Computed values

With r2SCAN, we obtain for orthorhombic Y3AlN4 in Cmcm a formation energy from the elements of -1.67 eV atom⁻¹.
With r²SCAN+U, we obtain for rhombohedral Mg10Mn9FeGe10O40 in R-3m a formation energy from the elements of -2.31 eV atom⁻¹.
With r²SCAN+rVV10, we obtain for RhZrTe4 in C2/m a formation energy from the elements of -0.73 eV atom⁻¹.
With PBEsol, we obtain for orthorhombic LaAl4Si3 in Cmcm a formation energy from the elements of -0.23 eV atom⁻¹.
With r²SCAN+rVV10, we obtain for AgGeSiTe4 in C2/m a formation energy from the elements of -0.07 eV atom⁻¹.
With r2SCAN, we obtain for trigonal CaAg4O3 in P-3m1 a formation energy from the elements of -0.83 eV atom⁻¹.
With r2SCAN, we obtain for alpha-cristobalite aluminum phosphate a formation energy from the elements of -2.85 eV atom⁻¹. In experiments on AlPO4 (P3221), the formation enthalpy is -1734 kJ/mol (298.15 K, HF solution calorimetry of Juza et al.).
Calculations on tetragonal FeCoAl3 in P4/mmm with r2SCAN yield a formation energy from the elements of -0.26 eV atom⁻¹.
With r²SCAN+rVV10, we obtain for triclinic BiSnCl5 in P-1 a formation energy from the elements of -1.22 eV atom⁻¹.
Calculations on monoclinic MoNSeO7 in P2_1/c with r²SCAN+rVV10 yield a formation energy from the elements of -1.11 eV atom⁻¹.
Calculations on tetragonal HfMo2Mn in P4/nmm with r2SCAN yield a formation energy from the elements of -0.08 eV atom⁻¹.
With r2SCAN, we obtain for ScTa3N6 in Pmn21 a formation energy from the elements of -1.34 eV atom⁻¹.
With r²SCAN+U, we obtain for orthorhombic CuPO4 in Pnma a formation energy from the elements of -1.67 eV atom⁻¹.
Calculations on RuAl2Sn4 in C2 with r2SCAN yield a formation energy from the elements of -0.20 eV atom⁻¹.
Calculations on MnRu2Se5 in P21 with r²SCAN+rVV10 yield a formation energy from the elements of -0.60 eV atom⁻¹.
With r2SCAN, we obtain for rhombohedral Sc2Re in R-3m a formation energy from the elements of -0.13 eV atom⁻¹.
With r2SCAN, we obtain for RbKBa3Fe4WO13 in P63mc a formation energy from the elements of -2.29 eV atom⁻¹.
Calculations on orthorhombic TiMo3Sn2 in Pmm2 with r2SCAN yield a formation energy from the elements of -0.02 eV atom⁻¹.
With r2SCAN, we obtain for monoclinic TiPd3Si3 in Pm a formation energy from the elements of -0.55 eV atom⁻¹.
Calculations on rhombohedral Lu2SnO4 in R-3 with r²SCAN+rVV10 yield a formation energy from the elements of -3.15 eV atom⁻¹.
Calculations on orthorhombic Li8Sr4Fe4Al4As11P in Cmm2 with r2SCAN yield a formation energy from the elements of -0.81 eV atom⁻¹.
Calculations on triclinic Au4S in P-1 with r²SCAN+rVV10 yield a formation energy from the elements of 0.00 eV atom⁻¹.
Calculations on monoclinic ZrTa2O6 in P2_1/c with r2SCAN yield a formation energy from the elements of -3.12 eV atom⁻¹.
Calculations on Ag3As2 in P-1 with r²SCAN+rVV10 yield a formation energy from the elements of 0.03 eV atom⁻¹.